1. AlGeO3 (space group P-31m): r²SCAN lowest optical-branch frequency at the BZ center (negative for an imaginary mode) 202.2 1/cm, mean κ_lat (T = 300 K) 43.94 W/mK, lattice thermal conductivity κ_⊥ (normal to c) at 300 K 49.88 W/mK, κ_ph ∥ c at 300 K 32.05 W/mK, orientation-averaged phonon thermal conductivity at 300 K for isotopically pure material 45.61 W/mK
2. monoclinic BrCl2HRb4 (space group #10), +1% uniaxial strain along [100], other dimensions held: HSE06 lowest optical-branch frequency at the BZ center (negative for an imaginary mode) 34.96 1/cm
3. rhombohedral PbSSeSn (space group #160), at 4.5 GPa: PBEsol lowest optical-branch frequency at the BZ center (negative for an imaginary mode) 75.20 1/cm
4. trigonal Ca2S3Sr (space group #164): r²SCAN lowest optical-branch frequency at the BZ center (negative for an imaginary mode) 105.5 1/cm, mean κ_lat (T = 300 K) 9.025 W/mK, lattice thermal conductivity κ_⊥ (normal to c) at 300 K 9.936 W/mK, κ_ph ∥ c at 300 K 7.204 W/mK, orientation-averaged phonon thermal conductivity at 300 K for isotopically pure material 9.310 W/mK
5. tetragonal Co2Si2Y (space group #139), on the lattice of CaCo2Si2: r²SCAN lowest optical-branch frequency at the BZ center (negative for an imaginary mode) 169.6 1/cm
6. Al4BNPAs3 (space group Cm): PET-MAD-S 1.6 (machine-learned potential) lowest optical-branch frequency at the BZ center (negative for an imaginary mode) -558.5 1/cm
7. trigonal C2ScTe2Y3 (space group #156): PET-OMat-S (machine-learned potential) lowest optical-branch frequency at the BZ center (negative for an imaginary mode) 68.62 1/cm
8. trigonal Ga2Pd2ScZn (space group #164): PBEsol lowest optical-branch frequency at the BZ center (negative for an imaginary mode) 60.68 1/cm
9. orthorhombic BaMg2O3 (space group #71), at 8 GPa: r²SCAN lowest optical-branch frequency at the BZ center (negative for an imaginary mode) 131.4 1/cm, mean κ_lat (T = 300 K) 15.04 W/mK, orientation-averaged phonon thermal conductivity at 300 K for isotopically pure material 15.40 W/mK
10. 2H-AlCuO2, -2.4% biaxial strain in the (11-20) plane: PBEsol lowest optical-branch frequency at the BZ center (negative for an imaginary mode) 57.87 1/cm, mean electronic dielectric constant ε_∞ 5.755, directionally averaged long-wavelength refractive index 2.399; vs experimental value: unstrained AlCuO2 (R-3m): electronic permittivity 3.6 (single crystal, along c, refractive index from interference fringes)
11. MgZrZn2 (space group P4/mmm): PET-MAD-S 1.6 (machine-learned potential) lowest optical-branch frequency at the BZ center (negative for an imaginary mode) 122.6 1/cm
12. Al3BN4 (space group P-43m), +0.5% biaxial strain in the (110) plane: r²SCAN lowest optical-branch frequency at the BZ center (negative for an imaginary mode) 348.4 1/cm, mean electronic dielectric constant ε_∞ 4.502, directionally averaged long-wavelength refractive index 2.122
13. rhombohedral ClH6IO2 (space group #160), -3% biaxial strain in the (0001) plane: HSE06+D3 lowest optical-branch frequency at the BZ center (negative for an imaginary mode) 57.36 1/cm
14. rhombohedral B2GeO6Zn (space group #148): r²SCAN lowest optical-branch frequency at the BZ center (negative for an imaginary mode) 174.1 1/cm, mean electronic dielectric constant ε_∞ 3.467, directionally averaged long-wavelength refractive index 1.862, birefringence (n_e − n_o) -0.111
15. Nb6Cu3Ag (space group Amm2), -2.25% biaxial strain in the (010) plane: r²SCAN lowest optical-branch frequency at the BZ center (negative for an imaginary mode) 48.06 1/cm
16. rhombohedral InLaTe2 (space group #160): PBEsol lowest optical-branch frequency at the BZ center (negative for an imaginary mode) 51.84 1/cm
17. monoclinic Cu2S5Sr2Th (space group #12): PBEsol lowest optical-branch frequency at the BZ center (negative for an imaginary mode) 55.61 1/cm
18. tetragonal MnNb4 (space group #87), +1% biaxial strain in the (001) plane: PET-MAD-S 1.6 (machine-learned potential) lowest optical-branch frequency at the BZ center (negative for an imaginary mode) 136.6 1/cm
19. cubic N4V2Zn (space group #227): MACE-MPA-0 (machine-learned potential) lowest optical-branch frequency at the BZ center (negative for an imaginary mode) -191.6 1/cm
20. rhombohedral CGeSi8 (space group #160), +1.5% biaxial strain in the (10-10) plane, other dimensions held: r²SCAN lowest optical-branch frequency at the BZ center (negative for an imaginary mode) 76.92 1/cm
21. hexagonal GaPbTi4 (space group #187): HSE03 lowest optical-branch frequency at the BZ center (negative for an imaginary mode) 75.50 1/cm
22. W3NbC4 (space group P-6m2): PBEsol lowest optical-branch frequency at the BZ center (negative for an imaginary mode) 109.6 1/cm, basal-plane ρ_e-ph at 300 K 17.52 μΩ·cm, e-ph resistivity at 300 K (I ∥ c) 50.72 μΩ·cm, dimensionless electron–phonon coupling λ_el-ph 0.308, average distance an electron travels between collisions at 300 K 8.479 nm
23. trigonal Ga2LaMgNi2 (space group #164), at 6 GPa: PBEsol lowest optical-branch frequency at the BZ center (negative for an imaginary mode) 90.22 1/cm
24. monoclinic Ag2La3LiO6 (space group #12): MACE-MPA-0 (machine-learned potential) lowest optical-branch frequency at the BZ center (negative for an imaginary mode) 58.14 1/cm